Simulation summary

GeO₄Si [#4] (under uniaxial strain of +0.8% in the [001] direction) was studied in PBE0@PBE, where its calculated E_gap equals 6.89 eV.

Cl₄Zr [#13] (at 1.5 GPa) was studied in GLLB-SC, where its calculated E_gap equals 5.68 eV.

AgLi2CuS2 [P-6m2] was studied in DFT (LDA), where its calculated E_gap equals 0.18 eV.

Within PW91, a 2D slab of C (-1% in-plane uniaxial strain perpendicular to the shortest lattice vector) is found to have a calculated E_gap of 0.00 eV.

anatase O₂Ti [#141] (at 3 GPa) was studied in HSE03, where its calculated E_gap equals 3.34 eV. Experimentally, O2Ti (I41/amd) at ambient pressure has a band gap of 3.4 eV.

Within DFT (r2SCAN), Ba₂HfO₆Ru [#225] (under uniaxial strain of +0.75% in the [001] direction) is found to have a calculated E_gap of 0.00 eV.

In₂N₇Sc₅ [#12] (C2/m configuration, 48% heteroatomic pairs) was studied in PBE0, where its calculated E_gap equals 2.79 eV.

AlO₄Ta [#30] was studied in hybrid DFT (HSE06), where its calculated E_gap equals 5.22 eV.

Within HSE06@PBE, Br₁₂Cs₄NbTl [#166] is found to have a calculated E_gap of 2.02 eV.

Within GW (G0W0@PBE), ScInAl2O6 [P-3m1] is found to have a calculated E_gap of 4.48 eV.

Within MS2, HfVSe4 [Cmmm] is found to have a calculated E_gap of 0.00 eV.

Within DFT (r2SCAN), HfO₈TiZr₂ [#121] is found to have a calculated E_gap of 3.85 eV.